Ti₁₂Co₁₄Al₃₃ (space group No. 160); r²SCAN; shear modulus G 103 GPa; Young's modulus (Y) 250 GPa
LaGaF (space group R-3m); a learned potential, on slabs that it relaxed and DFT didn't; weighted surface energy ⟨γ⟩ from the Wulff construction (slabs optimised with an ML potential, not with DFT) 0.93 J/m2; relative area of the predominant {hkl} family on the equilibrium crystal shape (ECS), from MLIP-optimized slabs without DFT reoptimization 32 %; flatness of the Wulff polyhedron based on surface slabs relaxed only with a machine-learned force field 1.51; elongation of the Wulff polyhedron based on surface slabs relaxed by a machine-learned force field instead of DFT 1; ECS sphericity from MLFF-relaxed slabs without DFT relaxation 0.91
Ba2Cu3O6 (space group P42212); r²SCAN; density 5.51 g/cm³; energy relative to competing phases 33 meV/atom; E_coh 4.56 eV atom⁻¹
beta-cadmium diphosphide; HSE; calculated direct gap E_g^dir 2.30 eV; calculated band gap with SOC 2.12 eV; vs experiment: band gap 2.02 eV (single crystal, 293 K)
BaYB₁₂ (space group No. 123); r2SCAN+rVV10; net magnetization 0.00 μB per atom
vanadium pentoxide (V₂O₅) (space group No. 58); HSE; calculated direct gap E_g^dir 2.51 eV; density 2.75 g/cm³; energy relative to competing phases 6 meV/atom; vs experiment: V2O5 (Pmmn): smallest direct gap 2.3 eV (powder, diffuse reflectance), density 3.4 g/cm³ (given as relative density)
Ti₄Ge₃N₈ (space group No. 166); r²SCAN (remark: the magnetic order is undecided); maximum local magnetic moment 0.08 μ_B; μ_0M 0.02 T; modulus of the electron spin polarization P(E_F) 19 %; energetic preference for ferromagnetism over the lowest-lying alternative ordering 0.7 meV per magnetic atom
Ba8Ga3 (space group C2/m), (401) surface; r2SCAN+rVV10; E_surf 0.50 J/m2
double perovskite Ba2MgWO6 (space group Fm-3m); r²SCAN; ΔE_f -3.02 eV atom⁻¹
SrCu₂O₂ (space group No. 141); r2SCAN+rVV10; incompressibility 87 GPa
CsCuTeS₇ (space group No. 2); r2SCAN+rVV10; cell volume per atom 28.4 Å^3/atom
Bi₂SeCl (space group No. 166); r2SCAN+rVV10; cell volume per atom 31.2 Å^3/atom
ordered Ga₁.₅Al₀.₅O₃ (space group No. 8); HSE; net magnetization 0.00 μB per atom
Zr₃Ge (space group No. 82); r²SCAN; incompressibility 114 GPa
AcCdSbSe (space group No. 59); r2SCAN+rVV10; cell volume per atom 31.5 Å^3/atom
La5Th3Ge6 (space group R3); r²SCAN; cell volume per atom 28.3 Å^3/atom
AlCrTa₂O₈ (space group No. 35), (100) facet; r²SCAN; E_surf 1.15 J/m2
Ca₆PtGa₂ (space group No. 189), compare: mixture; LDA against the same mixture relaxed again; ΔE_LDA vs. competing-phase mixture 43 meV/atom
Na8Mg9Al6SiP16 (space group Cm); r²SCAN; shear modulus G 29 GPa; Young's modulus (Y) 71 GPa
Sr₂PbBi₂Si₃O₁₂ (space group No. 2), (11̄0) facet, against: InP; HSE06, as a correction to r2SCAN (remark: a learned potential puts a cut that couldn't be used 0.16 J/m² lower); ionization energy (HSE06) 5.76 eV; E_vac − E_C (HSE06) 1.88 eV
Li₂Mg₁₂InGaS₁₆ (space group No. 123); HSE; calculated E_g 2.63 eV
Cd15PbGe8Si8P32 (space group P-4); r2SCANh; calculated E_g 1.11 eV
LaRhGe₂ (space group No. 63); r²SCAN; net magnetization 0.00 μB per atom
NbFeOsAl (space group No. 216); r²SCAN; density 10.90 g/cm³; energy relative to competing phases 14 meV/atom; E_coh 6.09 eV atom⁻¹
La5Zn2O2 (space group Ima2); r2SCAN+rVV10; density 6.09 g/cm³; energy relative to competing phases 74 meV/atom; E_coh 4.82 eV atom⁻¹; D(E_F) 0.54 per eV per atom
LaVC2 (space group Pnma), (102) surface; r²SCAN; electron work function 2.13 eV
Ni2PtGa3 (space group Cmmm); r²SCAN; cell volume per atom 15.1 Å^3/atom
orthorhombic Ba2TiO4 (space group Pnma); HSE; calculated E_g 5.74 eV
manganese disilicide (MnSi₂) (space group No. 139), (211) facet; r²SCAN; electron work function 4.62 eV
CoAlO₂(OH)₂ (space group No. 6); r2SCAN+rVV10; ΔE_f -1.90 eV atom⁻¹
Ge₄Se (space group No. 63); r2SCAN+rVV10; density 5.19 g/cm³; energy relative to competing phases 37 meV/atom; E_coh 3.85 eV atom⁻¹; D(E_F) 0.02 per eV per atom
ZnGa₂SnAs₄ (space group No. 121); G₀W₀@r2SCAN (with r2SCAN's spin-orbit coupling added); calculated lowest direct energy gap at the G0W0 level including spin–orbit interaction 0.95 eV; calculated E_g,dir − E_g (G0W0+SOC) 0.00 eV